At the DFT (r2SCAN) level, CuIr3O8 in Cmmm shows an atomic volume of 10.4 Å^3/atom.

At the DFT (r2SCAN) level, GeSi2O6 in P3_2 shows an atomic volume of 12.9 Å^3/atom.

At the DFT (r2SCAN) level, ZnGa2Ge2O8 in Cmce shows an atomic volume of 10.5 Å^3/atom.

According to r2SCAN+rVV10, KIrSe2 in R-3m has an atomic volume of 22.5 Å^3/atom.

At the DFT (r2SCAN) level, aluminum oxyfluoride in Pmn2_1 shows an atomic volume of 9.3 Å^3/atom.

According to DFT (r2SCAN), zirconium digermanide in Cmcm has an atomic volume of 18.2 Å^3/atom. When ZrGe2 (Cmcm) is measured, the volume is 17.78 Å³/atom (diffraction).

At the r2SCAN+rVV10 level, W4Te2Se3S3 in R3m shows an atomic volume of 21.1 Å^3/atom.

At the r2SCAN+rVV10 level, Ga2TaO3 in P-31m shows an atomic volume of 14.7 Å^3/atom.

At the r2SCAN+U level, TiVO3 in R3c shows an atomic volume of 10.4 Å^3/atom.

According to r2SCAN+rVV10, Lu4C3 in I-43d has an atomic volume of 15.6 Å^3/atom.

According to DFT (r2SCAN), MgAl2Si2 in P-3m1 has an atomic volume of 19.0 Å^3/atom.

According to DFT (r2SCAN), Gd2Mn2Ni5Cu3 in P2/m has an atomic volume of 14.5 Å^3/atom.

According to DFT (r2SCAN), alpha-quartz GeO2 in P3121 has an atomic volume of 13.6 Å^3/atom. Experimentally, it has a volume of 13.54 Å³/atom (298 K, diffraction).

According to r2SCAN+rVV10, Cs2GeCl4 in Cmcm has an atomic volume of 33.9 Å^3/atom.

According to r2SCAN+rVV10, HfTi2B6 in P6/mmm has an atomic volume of 9.0 Å^3/atom.

According to r2SCAN+rVV10, W3Si4O8S6 in P-62m has an atomic volume of 15.9 Å^3/atom.

At the DFT (r2SCAN) level, NaCl-type lanthanum monoxide shows an atomic volume of 17.2 Å^3/atom.

According to r2SCAN+rVV10, Sc3S4 in C2/m has an atomic volume of 19.9 Å^3/atom.

According to DFT (r2SCAN), Au2Be in Pnnm has an atomic volume of 15.1 Å^3/atom.

According to r2SCAN+rVV10, Pd4Cu3H3 in R3 has an atomic volume of 10.2 Å^3/atom.

At the r2SCAN+D4 level, ZrNb2 in P6_3/mmc shows an atomic volume of 19.9 Å^3/atom.

At the DFT (r2SCAN) level, Li4RhN2 in P6_3/mmc shows an atomic volume of 10.0 Å^3/atom.

According to r2SCAN+rVV10, LiCaPdAgSb2 in R3m has an atomic volume of 22.8 Å^3/atom.

At the DFT (r2SCAN) level, LiCu2O3 in Cc shows an atomic volume of 9.4 Å^3/atom.

At the r2SCAN+rVV10 level, Mo4C15O3N4Cl8 in Amm2 shows an atomic volume of 13.9 Å^3/atom.

At the DFT (r2SCAN) level, W2CuGaAl4 in Pmm2 shows an atomic volume of 14.4 Å^3/atom.

According to r2SCAN+U, CaMo2O4 in Pnma has an atomic volume of 11.9 Å^3/atom.

According to r2SCAN+U, Tl2PbVO4 in P2_1/m has an atomic volume of 21.7 Å^3/atom.

At the r2SCAN+rVV10 level, Rb2ZrAs2 in Ibam shows an atomic volume of 36.4 Å^3/atom.

At the r2SCAN+rVV10 level, Ra3Sn2O5S2 in I4/mmm shows an atomic volume of 18.8 Å^3/atom.

According to DFT (r2SCAN), NbGaSi in Cmcm has an atomic volume of 15.4 Å^3/atom.

According to r2SCAN+rVV10, AgBiOS in P4/nmm has an atomic volume of 17.6 Å^3/atom.